Computed values

1. monoclinic ScCu3In2O6 in C2/m: r2SCAN+rVV10 (remark: doubtful) hole mass (harmonic mean over directions) 2.818 m_e
2. tetragonal NaLiCu2TiSe4 in P-42m: r2SCAN meta-GGA (remark: doubtful) hole mass (harmonic mean over directions) 0.716 m_e
3. 2H-tungsten ditelluride, nanosheet, 3 layers: rev-vdW-DF2 (remark: doubtful) hole mass (harmonic mean over directions) 0.419 m_e
4. rhombohedral ordered In0.4Ga0.2Al0.4P in R3m: DFT (PBEsol) hole mass (harmonic mean over directions) 0.244 m_e
5. HfPt2S6 in C2/m: PBE+D3(BJ) hole mass (harmonic mean over directions) 1.087 m_e
6. orthorhombic ordered TlGaSe0.5S1.5 in Pma2: r2SCAN meta-GGA hole mass (harmonic mean over directions) 0.582 m_e
7. trigonal Cs2AgGaCl6 in P-3m1: PBE+D3(BJ) (remark: doubtful) hole mass (harmonic mean over directions) 4.767 m_e
8. monoclinic In2Ga4P3As3 in Cm: DFT (PBE) hole mass (harmonic mean over directions) 0.095 m_e, shear modulus (Hill average) 37.97 GPa, Young's modulus (Hill average) 94.80 GPa, highest zone-centre vibration of the computed cell 335.1 cm⁻¹, energy of mixing from In2PAs and Ga2PAs in the P3m1 structure 6.213 meV/atom, Poisson's ratio (Hill average) 0.248
9. cubic ordered Li2Se0.25S0.75 in Pm-3m: WC hole mass (harmonic mean over directions) 0.674 m_e, shear modulus (Hill average) 29.53 GPa, Young's modulus (Hill average) 69.99 GPa, highest zone-centre vibration of the computed cell 527.0 cm⁻¹, energy of mixing from Li2S and Li2Se in the Fm-3m structure 4.701 meV/atom, Poisson's ratio (Hill average) 0.185
10. monoclinic ordered In0.4Ga0.4Al0.2As0.4P0.6 in Cm: DFT (PBEsol) hole mass (harmonic mean over directions) 0.155 m_e, energy of mixing from In2Ga2AlP5 and In2Ga2AlAs5 in the Cm structure 4.342 meV/atom
11. CsRbK2Nb4O12 in I4/mmm: r2SCAN meta-GGA (remark: doubtful) hole mass (harmonic mean over directions) 1.488 m_e
12. NaLiTiCoO4 in Cm: DFT (PBE) (remark: doubtful: the gap is so narrow that the bands may be inverted) hole mass (harmonic mean over directions) 2.569 m_e
13. rhombohedral tungsten disulfide: PBE+rVV10L hole mass (harmonic mean over directions) 0.672 m_e; vs measured: WS2 (single layer, P63/mmc): hole mass = 0.4 m_e (monolayer, film, 110 K, ARPES)
14. Sn2Ge2SSe3 in Pm, sheet, 1 layer: DFT (PBE) hole mass (harmonic mean over directions) 0.241 m_e
15. monoclinic ordered ZnGa0.5Al0.5InO4 in C2/m: DFT (PBE) (remark: doubtful) hole mass (harmonic mean over directions) 1.522 m_e
16. monoclinic BiSbTe3 in Cm, nanosheet, 2 layers: PBE+D3(BJ) hole mass (harmonic mean over directions) 0.251 m_e